Calculated properties

DFT-PBEsol predicts that MnPtPdNi (Pmmm) has a mean atomic volume of 13 Å3/atom.

MACE-MPA-0 (machine-learned potential) gives LaGd3O6 (P3m1) a lowest ω_opt(Γ) (< 0 if imaginary) of 51.43 cm⁻¹.

vdW-DF predicts that NbRuN2 (P-6) has a calculated E_g of 0.0 eV.

PET-OMat-S (machine-learned potential) predicts that FeIrNi2 (P-3m1) (remark: without LO-TO splitting) has an ω_max(Γ) of 280 cm⁻¹.

PET-OMat-S (machine-learned potential) predicts that Ta3AlC2 MAX phase (under biaxial strain of +1.2% in the (10-10) plane) has a mean atomic volume of 14 Å3/atom. When unstrained Ta3AlC2 (P63/mmc) is measured, the volume is 13.32 Å³/atom (293 K, diffraction).

DFT-PBE predicts that HfPtS2Se2 (Imm2) has a bulk modulus K of 37 GPa.

DFT (r2SCAN) predicts that a sheet of WMoS2Se2 (+2.25% biaxial strain in its plane) has an electron affinity χ of 4.4 eV.

revTPSS predicts that cubic PbHfO3 (Pm-3m) has a mean atomic volume of 14 Å3/atom. Measurements on PbHfO3 (Pbam) find a volume of 14.10 Å³/atom (100 K, diffraction).

PW91 predicts that WTi2VO8 (Pmmm) (under uniaxial strain of -1.5% in the [100] direction) has a magnetization M of 0.2 Bohr magnetons per atom.

EAM (force field) predicts that Ag2CuAl (I-4m2) has an elastic stiffness constant C44 of 53.48 GPa and a Poisson's ratio (Hill) of 0.361.

PET-OMat-S (machine-learned potential) gives WS3 (P6/mmm) (remark: doubtful: it includes the strain energy of another functional's geometry) a formation enthalpy of 0.0 eV/atom.

RPBE predicts that MnCdO2 (P4/mmm) (in the MgCdO2 lattice) has a N(E) within ~0.2 eV of E_F of 0.106 states/eV per atom, a degree of spin polarisation around E_F of 85.05 % and a maximum local spin moment of 4.394 μ_B.

PBE+D3(BJ) predicts that SnGeO4 (Cmmm) has a lowest ω_opt(Γ) (< 0 if imaginary) of 108.7 cm⁻¹.

DFT-PBEsol predicts that TiTaCu6 (Pmm2) (+2.4% shear strain between [100] and [001]) has a N(E) within ~0.2 eV of E_F of 0.482 states/eV per atom, a total energy per atom referenced to zero strain of 1.033 meV per atom and a stress in shear of 1.056 GPa.

DFT-PBEsol predicts that Al5InGa2Sb2As6 (Pm) (+2% uniaxial strain along [010], other dimensions held) has a directionally averaged hole effective mass (harmonic mean) of 0.302 mₑ, a total energy per atom referenced to zero strain of 3.366 meV per atom and an applied uniaxial stress (σ > 0 for tension) of 2.219 GPa.

PBE+U predicts that Sr4Sc2Co2O9 (Fmmm) has a magnetization M of 0.0 Bohr magnetons per atom.

optB88-vdW gives TiSi2C2Sn (Imm2) (remark: doubtful: it includes the strain energy of another functional's geometry) a formation enthalpy of 0.2 eV/atom.

hybrid DFT (HSE06) gives Ba2ZrTiO6 (Fm-3m) a calculated E_g of 3.9 eV. Measurements on Ba2ZrTiO6 (alloy, Pm-3m) find a band gap of 3.3 eV (diffuse reflectance).

PW91 predicts that a sheet of CdZnF4 (+3.6% uniaxial strain along a shortest lattice vector) has a directionally averaged hole effective mass (harmonic mean) of 3.102 mₑ.

DFT-PBE gives RuIrCuAl (P4mm) a formation enthalpy of -0.2 eV/atom.

r²SCAN+rVV10 predicts that cubic Laves phase LaNi2 has a N(E) within ~0.2 eV of E_F of 0.536 states/eV per atom.

DFT (r2SCAN) predicts that Ca2CoSn2O7 (P-421m) has a magnetization M of 0.0 Bohr magnetons per atom.

DFT (r2SCAN) gives AgCoO2 (R-3m) a ρ of 7.963 g/cc, a nearest-neighbor distance averaged over all atoms of 2.078 Å, an a of 2.841 Å, a length of lattice vector c of 17.79 Å and an average Ag-site bond length (6 nearest neighbors) of 2.569 Å. In experiments on it, a = 2.873, c = 18.336 Å (3-layer polytype, powder).

PBEsol+U gives MgZnO2 (R-3m) a structural energy difference relative to the C2/m form of 3.82 meV per atom.